* La2Mn3N4 in P-1, no. 2: r2SCAN volume per atom 15 Å3/atom
* Lu5Os3Ir8B2 in P-6m2, no. 187: r2SCAN volume per atom 16 Å3/atom
* Li2YScMg2Si3 in Pm, no. 6: PBE volume per atom 20 Å3/atom
* CsNiI3 in Pm-3m, no. 221: r2SCAN+rVV10 volume per atom 34 Å3/atom; vs measured: CsNiI3 (P63/mmc): volume = 36.41 Å³/atom (100 K, diffraction)
* K2PdC2 in P-3m1, no. 164: r2SCAN+rVV10 volume per atom 23 Å3/atom
* KLiMg2Bi2 in P-3m1, no. 164: r2SCAN volume per atom 30 Å3/atom
* K2CoP2 in Cmcm, no. 63: r2SCAN volume per atom 24 Å3/atom
* CrNi2B3 in Cmcm, no. 63: PBE volume per atom 8 Å3/atom
* PdTlPb2 in P4/mmm, no. 123: r2SCAN volume per atom 26 Å3/atom
* Cs2CuInCl6 in I4/mmm, no. 139: r2SCAN+rVV10 volume per atom 26 Å3/atom
* GaMo4S8 in F-43m, no. 216: r2SCAN volume per atom 18 Å3/atom; vs measured: volume = 17.77 Å³/atom (diffraction)
* Na2NpO4 in Cmmm: r2SCAN volume per atom 16 Å3/atom
* Y2Zr5O13 in P1, no. 1: PBE volume per atom 12 Å3/atom
* Er2Al3Si2 in C2/m: r2SCAN volume per atom 18 Å3/atom; vs measured: volume = 18.46 Å³/atom (diffraction)
* WZn3 in Pm-3m, no. 221: r2SCAN volume per atom 14 Å3/atom
* NaHF(BF4) in Cc, no. 9: r2SCAN volume per atom 12 Å3/atom
* Ba2TcO4 in C2/m, no. 12: HSE06 volume per atom 19 Å3/atom
* SrCaMg2Si2 in Pmn2_1, no. 31: r2SCAN volume per atom 24 Å3/atom
* α-Ca2SiO4 in P-3m1, no. 164: r2SCAN volume per atom 14 Å3/atom; vs measured: Ca2SiO4 (P21/c): volume = 12.36 Å³/atom (diffraction)
* Li2LaCuAs2 in C2/m, no. 12: PBE volume per atom 19 Å3/atom
* Dy2InGe2 in P4/mbm: PBE volume per atom 23 Å3/atom; vs measured: volume = 22.20 Å³/atom (120 K, diffraction)
* MgBeSi in P4/nmm: r2SCAN volume per atom 15 Å3/atom
* La2VMoO6 in P2_1/c, no. 14: r2SCAN+U volume per atom 13 Å3/atom
* K3NiO2(O2)2 in P-1, no. 2: r2SCAN volume per atom 17 Å3/atom
* CoMnSi2N4 in Pc, no. 7: r2SCAN volume per atom 10 Å3/atom
* Pb2CdO2Br2 in Cmc2_1, no. 36: r2SCAN+rVV10 volume per atom 24 Å3/atom
* Ba2La2Th2O9 in C2/m: r2SCAN volume per atom 17 Å3/atom
* EuGdN2 in P4/mmm, no. 123: r2SCAN volume per atom 16 Å3/atom
* K2SbCl6 in P-1, no. 2: HSEsol volume per atom 30 Å3/atom
* SnO in Cmcm, no. 63: PBE volume per atom 20 Å3/atom; vs measured: SnO (P4/nmm): volume = 17.48 Å³/atom (diffraction)
* AcBC2N2 in P-1, no. 2: r2SCAN volume per atom 15 Å3/atom
* CaMgAg2 in Fm-3m, no. 225: PBE volume per atom 22 Å3/atom